Calculated properties

Within r²SCAN, the (001) surface of Cu7Ge3 [C2/m] is found to have a surface energy per unit area of 0.91 J/m².
Within r²SCAN, Nb2Ni3Ga [P63/mmc] is found to have a largest local moment of 0.55 μB, a μ_0M_s of 0.39 T, a magnitude of the spin polarisation P at the Fermi energy of 41 % and an energy gain of the FM state over the most stable alternative spin configuration of 14 meV per magnetic atom.
CaTaO2N [Pmc21, orthorhombic] was studied in HSE, where its calculated smallest valence-to-conduction band separation at the same k-point equals 2.74 eV. When CaTaO2N (perovskite, Pnma) is measured, the optical gap is 2.4 eV (powder, from absorption onset wavelength, diffuse reflectance).
Within HSE, Cd2SnSiP4 [I-4, tetragonal] is found to have a calculated smallest valence-to-conduction band separation at the same k-point of 1.96 eV and a calculated Eg^SOC of 1.95 eV.
The (301) surface plane of CoPt8 [I4/mmm, tetragonal] was studied in the study of adsorption in BEEF-vdW (on RPBE's structures), where its standard deviation of the hydrogen adsorption energy over the BEEF-vdW ensemble equals 0.07 eV, its standard deviation of the sulfur adsorption energy over the BEEF-vdW ensemble equals 0.24 eV and its BEEF-vdW ensemble uncertainty in the adsorption energy difference between H and S equals 0.21 eV.
Rb4OI2 [I4/mmm] was studied in r2SCAN+rVV10, where its E_f equals -1.50 eV per atom.
Within r²SCAN, Sr5Ge2N6 [C2/c, monoclinic] is found to have an average volume per atom of 17.5 A^3/atom.
The (110) surface plane of TaW3B4 [Pmm2, orthorhombic] was studied in GGA-PBEsol, where its surface energy per unit area equals 2.91 J/m².
Cd4ZnO5 [R3m] was studied in HSE, where its calculated energy gap equals 1.08 eV. Measurements on Cd0.8Zn0.2O (alloy, Fm-3m) find an optical gap of 2.52 eV (film, Optical gap).
Within r²SCAN, Zn17MnW18N36 [P-3m1, trigonal] is found to have an E_f of -0.42 eV per atom.
Within r²SCAN, Sr8Cr7O28(SO4) [P1, triclinic] is found to have an incompressibility of 62 GPa.
Within r2SCAN+U, CrV3O6 [P1, triclinic] is found to have a rigidity modulus of 99 GPa and a Young modulus of 260 GPa.
Within r²SCAN, the (104) surface plane of Sr4AuZn3 [P4/mmm, tetragonal] (remark: on (104), next to Sr and Zn) is found to have a ΔE‡_diss(N2*, r²SCAN) of 0.76 eV, a r2SCAN E_act for surface dissociation of N2 (gas-phase initial state) of 0.11 eV and an energy of dissociatively adsorbed N2 with adjacent fragments, using the r²SCAN functional of -2.16 eV.
Pd2Ag [I4/mmm, tetragonal] was studied in r2SCAN with the RPA's correction, where its average E_f of a set of vacancies after RPA correction equals 1.55 eV.
Within r²SCAN, Sn2Te3 [R-3m] is found to have a calculated energy gap of 0.00 eV.
Pt2ZnAl [Fm-3m, cubic] was studied in r²SCAN, where its magnetic moment per atom equals 0.00 μB/atom.